First-principles data

As measured, Rb3AuO (Pm-3m) has a volume of 33.29 Å³/atom (diffraction).
Q: What does r2SCAN meta-GGA give for Rb3AuO (space group R-3c)?
A: The average volume per atom is 33.3 Å3/atom.